Computed values

intermetallic Mn$_2$CoGa (space group P4mm), keeping the Mn$_2$CoAl lattice by mTASK → magnetic moment 2.27 μB/atom; vs experiment: unstrained Mn2CoGa (F-43m): saturation moment per atom 0.505 μB (polycrystal, SQUID magnetometry at 5 K in 5 T)
perovskite InBiO$_3$ (space group Pna2$_1$), (001) in-plane biaxial strain of +2.4% by r2SCAN+D4 → volume 14.2 Å³ per atom; vs experiment: unstrained InBiO3 (Pna21): volume 13.99 Å³/atom (diffraction)
Lu$_2$PdZnO$_6$ (lutetium palladium zinc oxide) (space group R$\bar{3}$) by DFT-PBEsol → single-crystal elastic constant C33 123.1 GPa, single-crystal elastic constant C44 37.72 GPa, highest zone-center phonon frequency of the computed cell 618.7 cm^-1, Poisson's ratio from the Hill-averaged bulk and shear moduli 0.335, speed of sound (longitudinal, polycrystalline) 4.599 km/s, v$_t$ (polycrystal) 2.292 km/s
Rb$_3$AgI$_4$ (rubidium silver iodide) (space group Cmmm), keeping the Rb$_3$InI$_4$ lattice by SOGGA11-X → calculated band-gap energy 4.94 eV
Ga4NP2As (space group R3m) by AM05 → volume 18.5 Å³ per atom
Au$_4$Fr$_4$Se$_3$S (space group Imm2), P = 1.5 GPa by DFT-r2SCAN → d$_{max}$ from Se to its first coordination shell 2.432 Å, volume change -8.100 %
GaAl$_2$InSc$_2$N$_6$ (space group Pm) by DFT-r2SCAN → electron effective mass 0.55 mₑ
TiCu2Al (space group Fm-3m), +1.6% biaxial strain in the (001) plane by DFT (LDA) (remark: without LO-TO splitting) → highest-frequency Γ mode without LO–TO splitting 309 cm^-1